First-principles data

LAK predicts that Pt2Pd3Ge2Si3 in P3m1, no. 156 (at 2.5 GPa) has a D(E) averaged from about 0.2 eV below to about 0.2 eV above EF of 0.377 states/eV per atom.
rVV10 predicts that VFeP2S6 in C2, no. 5 (+1% biaxial strain in the (001) plane) has a net magnetic moment μ of 0.10 μB/atom.
DFT (LDA) predicts that HfTi2NiSi4 in Pm, no. 6 (+1.5% biaxial strain in the (100) plane, other dimensions held) has a theoretical band gap of 0.00 eV.
revTPSS gives huntite-type LaFe3B4O12 (remark: not the ground state; doubtful: it includes the strain energy of another functional's geometry) a formation energy per atom of -2.07 eV/atom.
DFT-PBE predicts that LuYTa2O8 in C2, no. 5 has a ρ of 8.440 g/cm3, an average nearest-neighbor distance of 1.969 Å, a lattice constant a of 7.005 Å, a unit cell dimension b of 11.02 Å, a lattice constant c of 5.079 Å and an interaxial angle β in the conventional cell of 130.8 degrees.
PBE+D3 predicts that antifluorite lithium selenide has a softest optical mode frequency at q = 0 (negative if unstable) of 302.4 cm⁻¹.
DFT-HSE06 gives lanthanum oxide in P-4m2, no. 115 a theoretical minimum direct band gap of 3.594 eV. In the lab, La2O3 (C-form, Ia-3) shows an optical gap of 5.6 eV (film, onset of strong absorption, UV absorption edge).
PET-OMat-S (machine-learned potential) gives Pb4C3Ge in P-4m2, no. 115 (remark: without LO-TO splitting) a highest phonon wavenumber at q = 0 (without LO–TO splitting) of 468 cm⁻¹.
PBE+D3 gives rutile tin dioxide in P4_2/mnm, no. 136 (+2% biaxial strain in the (001) plane) a softest optical mode frequency at q = 0 (negative if unstable) of 103.2 cm⁻¹.
optB86b-vdW gives HfTiWN3 in P3m1, no. 156 a theoretical band gap of 0.00 eV.
DFT-r2SCAN gives tin in I4/mmm, no. 139 a mean atomic volume of 37.5 A^3/atom. In experiments on Sn (I41/amd), the volume is 27.05 Å³/atom (diffraction).
vdW-DF2 predicts that Ti2TaNb2N5 in C2/m, no. 12 (+2% biaxial strain in the (010) plane) has a D(E) averaged from about 0.2 eV below to about 0.2 eV above EF of 0.442 states/eV per atom.
PET-OMat-S (machine-learned potential) predicts that MnFePd3Ni3 in P-4m2, no. 115 has a mean atomic volume of 13.1 A^3/atom.
DFT-r2SCAN gives Rb2V2O3F2 in C2/m, no. 12 a max. atomic spin moment ms of 1.750 μB.
PET-MAD-S 1.6 (machine-learned potential) gives ordered Ta2.5Nb0.5VC4 in P2/m, no. 10 (+1% uniaxial strain along [100]) a strain energy per atom of 1.115 meV/atom and a uniaxial stress (tension positive) of 3.368 GPa.
DFT-PBE gives KLaSn2O6 in Pmm2, no. 25 a ρ of 6.116 g/cm3, an average nearest-neighbor distance of 2.206 Å, a lattice constant a of 4.098 Å, a unit cell dimension b of 8.267 Å, a lattice constant c of 4.099 Å and an average nearest-neighbor distance at the 6-coordinate Sn site of 2.071 Å.
GFN1-xTB (tight binding) gives ordered Si0.5Ge0.5 in P2_1/m, no. 11 (-1.2% biaxial strain in the (001) plane) (remark: without LO-TO splitting) a highest phonon wavenumber at q = 0 (without LO–TO splitting) of 450 cm⁻¹. In the lab, Si0.5Ge0.5 (diamond-type random alloy, Fd-3m) shows a highest zone-centre phonon of 490 cm⁻¹ (film, 300 K, Raman scattering).
DFT-PBEsol gives Mn6PtAl2 in P-62m, no. 189 (at 10 GPa) (remark: doubtful) a ΔV/V of -3.777 %.
DFT-PBE predicts that MnNbSi2 in P2_1, no. 4 (+1.6% uniaxial strain along [010]) has a net magnetic moment μ of 0.33 μB/atom.
DFT-PBE predicts that Ca2PI in R-3m, no. 166 has a mean atomic volume of 30.1 A^3/atom. Experimentally, it has a volume of 29.75 Å³/atom (diffraction).
DFT-PBEsol gives V6Zn2CSe in P4/mmm, no. 123 (on the lattice of Mn6Zn2CSe) an average nearest-neighbor distance of 2.134 Å and a mean distance between the V site and its first-shell neighbors of 2.007 Å.
DFT-PBE gives NaTlSb2Se4 in C2/m, no. 12 (-1% uniaxial strain along [001]) a strain energy per atom of 0.384 meV/atom and a uniaxial stress (tension positive) of -0.436 GPa.
DFT-PBE predicts that ScBN2 in R3m, no. 160 has a theoretical minimum direct band gap of 2.624 eV.
DFT-PBE predicts that AlGaZnO4 in R3m, no. 160 (+3% uniaxial strain along [11-20]) has a mean atomic volume of 10.8 A^3/atom.
DFT-PBE predicts that Sc4InAlN6 in C2/m, no. 12 (-1% uniaxial strain along [001]) (remark: doubtful) has a static dielectric constant κ of 49.9.
CHGNet 0.3.0 (machine-learned potential) gives cadmium titanate in Imma, no. 74 a mean atomic volume of 11.5 A^3/atom. Experiment gives CdTiO3 (Pna21) a volume of 11.03 Å³/atom (diffraction).
SevenNet-l3i5 (machine-learned potential) gives TiTaC in P3m1, no. 156 a mean atomic volume of 13.7 A^3/atom.
DFT (LDA) predicts that ordered KTa0.5Nb0.5O3 in Pmm2, no. 25 (remark: doubtful: it includes the strain energy of another functional's geometry) has a formation energy per atom of -2.98 eV/atom.
DFT-PBEsol gives ordered CdS0.5Se0.5 in P3m1, no. 156 (P3m1 order with 33% unlike pairs) a lattice constant a of 4.204 Å, a lattice constant c of 20.59 Å, a ρ of 5.308 g/cm3 and an average nearest-neighbor distance of 2.554 Å.
DFT (LDA) predicts that CuLi2Sn in Fm-3m, no. 225 has a D(E) averaged from about 0.2 eV below to about 0.2 eV above EF of 0.274 states/eV per atom and an avg. Fermi velocity vF of 10.85 10⁵ m/s.
PET-OMAD-S (machine-learned potential) predicts that Ge11C in Cm has a softest optical mode frequency at q = 0 (negative if unstable) of 50.36 cm⁻¹.
DFT-r2SCAN gives TiTaGe2Si2 in F222 a maximum first-shell bond length around germanium of 2.878 Å.